Simulation summary

r²SCANh predicts that Y17GaIr6O36 (P1) has a computed band gap of 3.40 eV.
DFT (r2SCAN) gives BaCu2S2 (P-3m1) a computed band gap of 1.14 eV. In the lab, BaCu2S2 (phase not stated) shows a band gap of 2.3 eV.
hybrid DFT (HSE06) predicts that V₂GaC MAX phase has a computed band gap of 0.00 eV.
DFT (r2SCAN) predicts that Ba₆In₇O₁₆ (I-43d) has a computed band gap of 0.00 eV.
hybrid DFT (HSE06) gives Zr3SiO8 (I-42m) a computed band gap of 5.67 eV.
DD-r²SCANH with spin-orbit coupling predicts that CuMg₂GaS₄ (I-42m) has a computed band gap of 3.50 eV.
DFT (r2SCAN) gives Er3NiAl3Ge2 (P-62m) (remark: 4f levels left out) a computed band gap of 0.00 eV.
GW (G0W0 from r²SCAN) predicts that Li₃CuO₃ (P4₂/mnm) (start: r²SCAN) has a computed band gap of 3.29 eV. When Li3CuO3 (phase not stated) is measured, the band gap is 0.88 eV (298 K, n-type).
r²SCAN+rVV10 predicts that NaCuTe (P4/nmm) has a computed band gap of 1.25 eV.
DFT (r2SCAN) gives cadmium chromate (CdCrO₄) (Cmcm) a computed band gap of 2.43 eV.
DD-r²SCANH with spin-orbit coupling predicts that Ba2Sn3O8 (C2/m) has a computed band gap of 5.28 eV.
DD-RSH-CAM with spin-orbit coupling gives zinc germanate (Zn₂GeO₄) (Pnma) a computed band gap of 6.12 eV. In the lab, Zn2GeO4 (R-3) shows a band gap of 4.68 eV.
hybrid DFT (HSE06) gives Sm₃GaO₆ (Cmc2₁) (remark: 4f levels left out) a computed band gap of 5.29 eV.
DD-RSH-CAM with spin-orbit coupling predicts that Zn₂Ge₂SbP₃ (C2) has a computed band gap of 1.31 eV.
DD-r²SCANH with spin-orbit coupling predicts that LuGa(BO₃)₂ (R-3) has a computed band gap of 8.52 eV.
HSE06+D3 gives CaGeI₄ (C2/m) a computed band gap of 2.97 eV.
hybrid DFT (HSE06) gives tin niobate (SnNb₂O₆) (C2/c) a computed band gap of 2.49 eV. In experiments on SnNb2O6 (C2/c), the band gap is 2.4 eV.
hybrid DFT (HSE06) predicts that CuInSe2 (P-4m2) has a computed band gap of 0.68 eV. Experimentally, CuInSe2 (chalcopyrite, I-42d) has a band gap of 1.0 eV (298 K).
GW (G0W0 from r²SCAN) gives beta′-molybdenum trioxide (start: r²SCAN) a computed band gap of 3.08 eV. When MoO3 (Pnma) is measured, the band gap is 2.9 eV (direct).
r²SCAN+U gives ScGa(PO₄)₂ (Pmc2₁) a computed band gap of 5.09 eV.
hybrid DFT (HSE06) gives Al₅Sb₃Te₃ (Pmm2) a computed band gap of 1.49 eV.
an optimally tuned hybrid with spin-orbit coupling gives realgar (tetraarsenic tetrasulfide) (P2₁/c) a computed band gap of 2.61 eV. In the lab, As4S4 (P21/c) shows a band gap of 2.5 eV (realgar).
hybrid DFT (HSE06) gives Ag₂BeSiSe₄ (I-4) a computed band gap of 2.45 eV.
hybrid DFT (HSE06) gives Hg₄Te₃Se (Pmn2₁) a computed band gap of 0.00 eV.
DD-r²SCANH with spin-orbit coupling gives KAgZrS₃ (Cmcm) a computed band gap of 1.93 eV.
DFT (r2SCAN) predicts that KMg₄(PO₄)₃ (P-1) has a computed band gap of 5.41 eV.
r²SCAN+U gives La₄NiMnTi₂O₁₂ (P-1) a computed band gap of 2.10 eV.
hybrid DFT (HSE06) predicts that HgP (C2/m) has a computed band gap of 0.50 eV.
r²SCANh gives ZrSn₂₄Ge₇O₄₀ (P1) a computed band gap of 2.34 eV.
hybrid DFT (HSE06) gives Mo2Te3Se (P3m1) a computed band gap of 1.01 eV.
DD-RSH-CAM with spin-orbit coupling predicts that RhAsTe (P2₁3) has a computed band gap of 0.77 eV.
DFT (r2SCAN) gives NiMn2O4 (Imma) a computed band gap of 0.44 eV.